Simulation summary

CrBr2 (P42/mnm) was studied in vdW-DF-C09, where its total magnetic moment per atom equals 1.3 μ_B/atom.
As measured, SrCoO3 (Pm-3m) has a net moment of 0.5 μB/atom (on a bulk sample). Within SCAN, cubic perovskite SrCoO3 (biaxially strained by -0.8% in the (001) plane) is found to have a total magnetic moment per atom of 0.5 μ_B/atom.
Within r2SCAN+rVV10, a sheet of MnBiSbTe4 (+2.4% biaxial strain in its plane) is found to have a total magnetic moment per atom of 0.7 μ_B/atom.
CrVCN (Cm) was studied in DFT (PBE) (remark: not the ground state), where its total magnetic moment per atom equals 0.0 μ_B/atom.
Within PBE+U, NaV6Cu2O12 (P-3) is found to have a total magnetic moment per atom of 0.4 μ_B/atom.
Within PBE+U, LaFe7O12 (Im-3) is found to have a total magnetic moment per atom of 0.2 μ_B/atom.
Within SCAN, Ti2NbVS8 (Pmmm) (under +1.5% shear between [010] and [100]) is found to have a total magnetic moment per atom of 0.1 μ_B/atom.
V3Cu3B (Fd-3m) was studied in DFT (PBE), where its total magnetic moment per atom equals 0.0 μ_B/atom.
Within DFT (PBE), Li2Ni3SbO8 (R-3m) is found to have a total magnetic moment per atom of 0.2 μ_B/atom.
FeCoPt (Imm2) was studied in DFT (PBEsol), where its total magnetic moment per atom equals 1.6 μ_B/atom.
TiNbVN3 (Imm2) was studied in DFT (PBE), where its total magnetic moment per atom equals 0.1 μ_B/atom.
Within LDA+U, MnSnO4 (Cmmm) is found to have a total magnetic moment per atom of 0.5 μ_B/atom.
V3Se4 (C2/m) (+2% biaxial strain in the (001) plane) was studied in r2SCAN meta-GGA, where its total magnetic moment per atom equals 0.7 μ_B/atom.
Within SCAN, MnAu (Pm-3m) (cell parameters taken from MnZn) is found to have a total magnetic moment per atom of 0.0 μ_B/atom.
Gd2Co3OsGe4 (P-4m2) was studied in PBE+U, where its total magnetic moment per atom equals 1.3 μ_B/atom.
MgAgAs-type ErNiSb (biaxially strained by -1.5% in the (001) plane) was studied in DFT (PBEsol), where its total magnetic moment per atom equals 0.9 μ_B/atom.